DFT results

Na2LiP [P63/mmc] was studied in HSE06 hybrid DFT, where its calculated Eg^dir equals 1.54 eV and its calculated energy gap including spin-orbit interaction equals 1.52 eV.
Within HSE06 hybrid DFT, C5H6AgClN2O4 [P-1] is found to have a calculated Eg^dir of 4.10 eV and a calculated energy gap including spin-orbit interaction of 4.05 eV.
Within HSE06 hybrid DFT, LiMnP2O7 [C2] is found to have a calculated Eg^dir of 3.18 eV.
Within HSE06 hybrid DFT, GdWO4I [C2/m] is found to have a calculated Eg^dir of 2.27 eV and a calculated energy gap including spin-orbit interaction of 1.90 eV.
Sr6As3N [P21/c] was studied in HSE06 hybrid DFT, where its calculated Eg^dir equals 1.32 eV and its calculated energy gap including spin-orbit interaction equals 1.30 eV.
InSbO3 [R-3] was studied in HSE06 hybrid DFT, where its calculated Eg^dir equals 4.27 eV, its calculated energy gap including spin-orbit interaction equals 4.20 eV and its calculated direct band gap with SOC equals 4.26 eV.
EuAgP4O12 [P21/c] was studied in HSE06 hybrid DFT, where its calculated Eg^dir equals 2.28 eV.
Within HSE06 hybrid DFT, PmSmO2Cl2 [P4mm] (remark: 4f levels left out) is found to have a calculated Eg^dir of 6.16 eV.
Within HSE06 hybrid DFT, MgHfSe3 [Cmc21] is found to have a calculated Eg^dir of 2.09 eV, a calculated energy gap including spin-orbit interaction of 1.99 eV and a calculated direct band gap with SOC of 2.02 eV.
RbNaAsH [P3m1] was studied in HSE06 hybrid DFT, where its calculated Eg^dir equals 1.82 eV and its calculated energy gap including spin-orbit interaction equals 1.45 eV.
Sr3RhAmO6 [R-3c] was studied in HSE06 hybrid DFT, where its calculated Eg^dir equals 3.21 eV.
Li2GaAlO4 [Pmn21] was studied in HSE06 hybrid DFT, where its calculated Eg^dir equals 5.74 eV and its calculated energy gap including spin-orbit interaction equals 5.73 eV.
Fr2TlCeF6 [Fm-3m] was studied in HSE06 hybrid DFT, where its calculated Eg^dir equals 3.76 eV.
Within HSE06 hybrid DFT, CsRbSrF4 [I4mm] is found to have a calculated Eg^dir of 7.54 eV and a calculated energy gap including spin-orbit interaction of 7.53 eV.
Within HSE06 hybrid DFT, CaMgSi [Pnma] is found to have a calculated Eg^dir of 0.33 eV, a calculated energy gap including spin-orbit interaction of 0.29 eV and a calculated direct band gap with SOC of 0.34 eV. Measurements on CaMgSi (Pnma) find a band gap of 0.26 eV (photoemission).
Within HSE06 hybrid DFT, KAg2ReBr8 [P-1] is found to have a calculated Eg^dir of 0.54 eV.
BaCa(CO3)2 [P321] was studied in GW (G₀W₀@r²SCAN), where its calculated Eg^dir equals 7.76 eV, its renormalisation factor Z at the valence-band maximum equals 0.80, its quasiparticle weight at the conduction band minimum equals 0.85, its calculated energy gap including spin-orbit interaction equals 7.75 eV and its calculated direct band gap with SOC equals 7.76 eV.
AgBi2VO6 [R3] was studied in HSE06 hybrid DFT, where its calculated Eg^dir equals 2.77 eV, its calculated energy gap including spin-orbit interaction equals 2.42 eV and its calculated direct band gap with SOC equals 2.53 eV.
Ruddlesden–Popper Ba3Zr2O7 was studied in GW (G₀W₀@r²SCAN), where its calculated Eg^dir equals 5.41 eV, its renormalisation factor Z at the valence-band maximum equals 0.76, its quasiparticle weight at the conduction band minimum equals 0.82, its calculated energy gap including spin-orbit interaction equals 5.19 eV and its calculated direct band gap with SOC equals 5.39 eV.
AgAlSnSe4 [I-4] was studied in GW (G₀W₀@r²SCAN), where its calculated Eg^dir equals 2.34 eV, its renormalisation factor Z at the valence-band maximum equals 0.76, its quasiparticle weight at the conduction band minimum equals 0.79, its calculated energy gap including spin-orbit interaction equals 2.25 eV and its calculated direct band gap with SOC equals 2.25 eV. When AgAlSnSe4 (tetragonal) is measured, the band gap is 1.85 eV.
Within HSE06 hybrid DFT, SbSeI [Pnma] is found to have a calculated Eg^dir of 2.05 eV, a calculated energy gap including spin-orbit interaction of 1.81 eV and a calculated direct band gap with SOC of 1.86 eV. Experimentally, SbSeI (Pnma) has a band gap of 1.66 eV (indirect).
Within HSE06 hybrid DFT, YTeO3(NO3) [Cmce] is found to have a calculated Eg^dir of 4.21 eV, a calculated energy gap including spin-orbit interaction of 4.21 eV and a calculated direct band gap with SOC of 4.21 eV.
Ag2HgSnF8 [P2/m] was studied in HSE06 hybrid DFT, where its calculated Eg^dir equals 2.65 eV, its calculated energy gap including spin-orbit interaction equals 2.60 eV and its calculated direct band gap with SOC equals 2.60 eV.
Within r2SCAN meta-GGA, Gd3CmZr4O14 [R-3m] is found to have a calculated Eg^dir of 3.08 eV.
Within r²SCAN+U+rVV10, NH4Fe3(SO4)2(OH)6 [C2] is found to have a calculated Eg^dir of 2.62 eV.
NaEr(PO4)F [C2/m] was studied in HSE06 hybrid DFT (remark: 4f levels left out), where its calculated Eg^dir equals 7.64 eV.
Na4SnSi2Se6 [C2] was studied in HSE06 hybrid DFT, where its calculated Eg^dir equals 2.44 eV, its calculated energy gap including spin-orbit interaction equals 2.21 eV and its calculated direct band gap with SOC equals 2.41 eV.
MgMoO4 [C2/c] was studied in HSE06 hybrid DFT, where its calculated Eg^dir equals 4.42 eV and its calculated energy gap including spin-orbit interaction equals 4.42 eV. In the lab, MgMoO4 (C2/m) shows an optical gap of 4.97 eV (the energy at which the edge's Urbach tails converge, from 100 to 500 K, by optical absorption, on a single crystal).
Within HSE06 hybrid DFT, KAgSeO4 [P31c] is found to have a calculated Eg^dir of 4.13 eV and a calculated energy gap including spin-orbit interaction of 3.70 eV.
Ca2PCl [C2/c] was studied in r²SCAN+rVV10, where its calculated Eg^dir equals 1.68 eV.
RbHgF [P4/nmm] was studied in r²SCAN+rVV10, where its calculated Eg^dir equals 1.83 eV and its calculated energy gap including spin-orbit interaction equals 1.30 eV.
Within GW (G₀W₀@r²SCAN), monoclinic wolframite ScNbO4 is found to have a calculated Eg^dir of 5.52 eV, a renormalisation factor Z at the valence-band maximum of 0.75, a quasiparticle weight at the conduction band minimum of 0.79, a calculated energy gap including spin-orbit interaction of 5.48 eV and a calculated direct band gap with SOC of 5.52 eV. Experiment gives ScNbO4 (P2/c) a band gap of 4.8 eV (monoclinic wolframite-type, powder, UV-vis diffuse reflectance).